Computed values

WC run on Rh8CoNi (space group P2/m) finished: density of states N(E) averaged over approximately E_F ± 0.4 eV = 1.377 states/eV per atom, spin polarization near the Fermi level = -7.64 %, largest single-site spin moment (m_max) = 1.741 μ_B
r2SCAN run on Ni₃Sn₂Sb₂ (space group P1), neutral antimony antisite on the tin site (Sb(Sn)) (6-fold site), cell size N_atoms = 35 finished: density of states N(E) averaged over approximately E_F ± 0.4 eV = 0.414 states/eV per atom
r2SCAN+SOC run on Ge₆Si₃C (space group Cm), tin-for-germanium substitution (Sn(Ge)) (site 3 of 6), on 1 of 18 sublattice sites finished: density of states N(E) averaged over approximately E_F ± 0.4 eV = 0.058 states/eV per atom
r2SCAN run on VMnRuZn (space group F-43m) (remark: doubtful) finished: density of states N(E) averaged over approximately E_F ± 0.4 eV = 0.622 states/eV per atom, spin polarization near the Fermi level = -42.50 %, largest single-site spin moment (m_max) = 3.329 μ_B
r2SCAN run on SrRuO3 (space group P63/mmc) finished: density of states N(E) averaged over approximately E_F ± 0.4 eV = 0.332 states/eV per atom, spin polarization near the Fermi level = -25.33 %, largest single-site spin moment (m_max) = 0.812 μ_B [observed: SrRuO3 (Pnma): ordered moment = 1.4 μB (for Ru, at a low temperature, by neutron diffraction, on a powder)]
vdW-DF-cx run on CaPd2Zn2 (space group P4/mbm), In substituting for Pd, 1 in 12 finished: density of states N(E) averaged over approximately E_F ± 0.4 eV = 0.361 states/eV per atom
rev-vdW-DF2 run on Hf₃Ta₂NbC₆ (space group P-1), boron-for-carbon substitution (B(C)) (next to 3 Hf, 2 Nb and 1 Ta), on 1 of 12 sublattice sites finished: density of states N(E) averaged over approximately E_F ± 0.4 eV = 0.273 states/eV per atom
HSE06 run on YSi₂ (yttrium disilicide) (space group P6/mmm), sodium-for-silicon substitution (Na(Si)), 6.25% Na-doped (remark: doubtful) finished: density of states N(E) averaged over approximately E_F ± 0.4 eV = 0.423 states/eV per atom
revTPSS run on Cr₆PdRh (space group Pm-3) finished: density of states N(E) averaged over approximately E_F ± 0.4 eV = 1.307 states/eV per atom
rev-vdW-DF2 run on LaIr₃Pt₂ (space group P6/mmm) finished: density of states N(E) averaged over approximately E_F ± 0.4 eV = 0.847 states/eV per atom
r2SCAN run on Zr₂WGe₂ (space group P4/mbm), hafnium-for-zirconium substitution (Hf(Zr)), on 1 of 12 sublattice sites finished: density of states N(E) averaged over approximately E_F ± 0.4 eV = 0.321 states/eV per atom
vdW-DF3-opt2 run on CaMg₂Cu₂ (space group C2/m) finished: density of states N(E) averaged over approximately E_F ± 0.4 eV = 0.456 states/eV per atom
r2SCAN run on TiIr₃ (space group P6₃/mmc) finished: density of states N(E) averaged over approximately E_F ± 0.4 eV = 0.749 states/eV per atom
optPBE-vdW run on Ir₃Si (space group I4/mcm), germanium-for-silicon substitution (Ge(Si)), 25% Ge-doped finished: density of states N(E) averaged over approximately E_F ± 0.4 eV = 0.657 states/eV per atom
r2SCAN+D3(BJ) run on YRh₃Sn₂ (space group P6mm) finished: density of states N(E) averaged over approximately E_F ± 0.4 eV = 0.308 states/eV per atom
r2SCAN+D3(BJ)-ATM run on HfZrGe₂ (space group R-3m) finished: density of states N(E) averaged over approximately E_F ± 0.4 eV = 0.235 states/eV per atom
r2SCAN run on BiAuF₆ (space group Immm) finished: density of states N(E) averaged over approximately E_F ± 0.4 eV = 0.387 states/eV per atom
HSE06 run on BaSrPbGe (space group C2) finished: density of states N(E) averaged over approximately E_F ± 0.4 eV = 0.313 states/eV per atom
PBEsol run on ε-Ti2N (space group P42/mnm), neutral H interstitial, 24-atom cell finished: density of states N(E) averaged over approximately E_F ± 0.4 eV = 0.472 states/eV per atom
OFR2 run on Fe7B3 (space group P63mc), neutral Fe vacancy (site 1 of 3), 40-atom cell finished: density of states N(E) averaged over approximately E_F ± 0.4 eV = 0.667 states/eV per atom, spin polarization near the Fermi level = -32.11 %, net μ_spin per cell = 54.61 μ_B, largest single-site spin moment (m_max) = 2.316 μ_B
r2SCAN run on ScV₂AlO₆ (space group R3), neutral vacant oxygen site (Va(O)) (site 2 of 2), cell size N_atoms = 40 (remark: doubtful: the cells may differ in a second way, such as a distortion that only some of them made, so their differences needn't come from the stated change) finished: density of states N(E) averaged over approximately E_F ± 0.4 eV = 0.230 states/eV per atom, largest single-site spin moment (m_max) = 1.846 μ_B
HSE06 run on Nb3Mo2 (space group I4/mmm), neutral Mo vacancy, 25-atom cell finished: density of states N(E) averaged over approximately E_F ± 0.4 eV = 0.723 states/eV per atom
HSE06 run on MgSc2Sn2 (space group P4/mbm), neutral Sc-on-Sn antisite, 30-atom cell finished: density of states N(E) averaged over approximately E_F ± 0.4 eV = 0.451 states/eV per atom
HSE06 run on TiNbW₄N₆ (space group Pmm2) finished: density of states N(E) averaged over approximately E_F ± 0.4 eV = 0.349 states/eV per atom
HSE06 run on La₂RhAl₄Ge₂ (space group C2/m) finished: density of states N(E) averaged over approximately E_F ± 0.4 eV = 0.328 states/eV per atom
r2SCAN+rVV10 run on Ba₂CaPt₇Al₂ (space group R-3m) finished: density of states N(E) averaged over approximately E_F ± 0.4 eV = 0.360 states/eV per atom
OFR2 run on Nb₂AlSb₃ (space group P-4m2), neutral aluminum antisite on the antimony site (Al(Sb)) (8-fold site), cell size N_atoms = 24 finished: density of states N(E) averaged over approximately E_F ± 0.4 eV = 0.357 states/eV per atom
HSE06 run on hcp indium finished: density of states N(E) averaged over approximately E_F ± 0.4 eV = 0.425 states/eV per atom
r2SCAN run on MoCrAs4 (space group Cm) finished: density of states N(E) averaged over approximately E_F ± 0.4 eV = 0.446 states/eV per atom
HSE06 run on Hf5MoN6 (space group P-6m2), neutral N vacancy (site 2 of 3), 48-atom cell finished: density of states N(E) averaged over approximately E_F ± 0.4 eV = 0.307 states/eV per atom
r2SCAN run on Zr₂NiAu₃Al₂ (space group P3m1) finished: density of states N(E) averaged over approximately E_F ± 0.4 eV = 0.459 states/eV per atom
HISS run on CaRh₂Ge₂ (space group I4/mmm), neutral vacant calcium site (Va(Ca)), cell size N_atoms = 25 finished: density of states N(E) averaged over approximately E_F ± 0.4 eV = 0.248 states/eV per atom